DFT results

Hf2Ru (P4/mmm) | TASK | calculated band gap Eg: 0.00 eV
MnPd2Pt2Ni3 (P4/nmm), 2 + 2 superlattice | DFT-r2SCAN | calculated band gap Eg: 0.00 eV
K6OSeS (P3m1), 1 + 1 superlattice | optB88-vdW | calculated band gap Eg: 1.76 eV
PdNi2 (P-3m1) | MGGAC | calculated band gap Eg: 0.00 eV
ZrSi2 (Cmcm) | rVV10 | calculated band gap Eg: 0.00 eV; vs observed: band gap = 0 eV (metallic, no gap)
MnRh5 (Cmmm) | DFT-r2SCAN | calculated band gap Eg: 0.00 eV
GaSe, sheet, two layers, parallel, Se over a deeper Se | r²SCAN+D4 | calculated band gap Eg: 1.78 eV
BaCoRhAsP (C222), 1 + 1 superlattice | PBEsol+DMFT | calculated band gap Eg: 0.00 eV
CsRb3Pt2Bi2Sb2 (Amm2), 1 + 1 superlattice | DFT-PBEsol | calculated band gap Eg: 0.34 eV
ordered Hf0.5Zr0.5B2 (P6/mmm), 1 + 1 superlattice | MS2 | calculated band gap Eg: 0.00 eV
RhBiS (P213) | DFT-HSE06 | calculated band gap Eg: 0.97 eV
PtCu3 (I4/mmm) | DFT-r2SCAN | calculated band gap Eg: 0.00 eV; vs observed: PtCu3 (disordered fcc (A1), Fm-3m): band gap = 0 eV (metallic, no gap)
TaNbSe2S2 (Pm), 2 + 2 superlattice | rVV10 | calculated band gap Eg: 0.00 eV
InAl2NP2 (P3m1) | DFT-HSE06 | calculated band gap Eg: 0.82 eV
NbMoW6 (Pmmm), 1 + 1 superlattice | MS0 | calculated band gap Eg: 0.00 eV
ZnCd5SeSTe4 (P3m1), 1 + 1 superlattice | DFT-r2SCAN | calculated band gap Eg: 0.72 eV
L10 CoPt (P4/mmm) | mBEEF | calculated band gap Eg: 0.00 eV; vs observed: CoPt (phase not stated): band gap = 0 eV (metallic, no gap)
Ca2MgGa7 (P-4m2) | mBEEF | calculated band gap Eg: 0.00 eV
K2TaNbO6 (R3m), 1 + 1 superlattice | DFT-HSE06 | calculated band gap Eg: 3.73 eV; vs observed: KTa0.5Nb0.5O3 (alloy): band gap = 3.6 eV
Ni2AsSe2, sheet, two layers, turned 180°, Se over Se | HSE06+D3(BJ) | calculated band gap Eg: 0.00 eV
ScAlTe3 (Pmm2), 2 + 2 superlattice | DD-PBE0 | calculated band gap Eg: 1.93 eV
NpAl2 (P6/mmm) | DFT-HSE06 | calculated band gap Eg: 0.00 eV; vs observed: NpAl2 (MgCu2 type, Fd-3m): band gap = 0 eV (metallic, no gap)
LuHBr2 (P63/mmc) | HSE06+D3(BJ) | calculated band gap Eg: 4.66 eV
Cu2GeS3 (Imm2) | DFT-HSE06 (remark: doubtful) | calculated band gap Eg: 0.69 eV; vs observed: Cu2GeS3 (Cc): band gap = 1.59 eV (exciton photoluminescence)
Mo2C (P-3m1) | DFT-r2SCAN | calculated band gap Eg: 0.00 eV; vs observed: Mo2C (hexagonal, L'3 type, P63/mmc): band gap = 0 eV (a metal, no gap)
La2AuZnGe2 (P-6m2) | optB88-vdW | calculated band gap Eg: 0.00 eV
Mo2FeCoIr4 (Pmmm), 1 + 1 superlattice | DFT-HSE06 | calculated band gap Eg: 0.00 eV
LaCePt8 (P4/nmm), 2 + 2 superlattice | DFT-r2SCAN | calculated band gap Eg: 0.00 eV
Hf3Zr3MnInBi (P3), 2 + 2 superlattice | DFT-PBEsol | calculated band gap Eg: 0.00 eV
ScHf2As (Cmcm) | DFT (LDA) | calculated band gap Eg: 0.00 eV
scheelite-type CaSeO4 | DFT (LDA) | calculated band gap Eg: 3.52 eV
YLuNb2O8 (C2), 1 + 1 superlattice | DD-RSH-CAM | calculated band gap Eg: 6.38 eV